Computed values

PdTa2S6 (space group C2/m)
functional: r2SCAN meta-GGA
enthalpy of formation: -0.98 eV/atom

FeCr4VS8 (space group P2/m)
functional: HSE06 hybrid DFT
calculated E_gap: 1.71 eV

Y2NiGe2 (space group Immm)
functional: DFT (PBEsol)
ρ: 6.57 g/cm³
electronic DOS g(E_F): 0.92 per eV per atom

Rb3YF6 (space group I4/m)
functional: r2SCAN meta-GGA
volume: 20.8 Å^3/atom
experiment: Rb3YF6 (I4/mmm): volume = 20.16 Å³/atom (diffraction)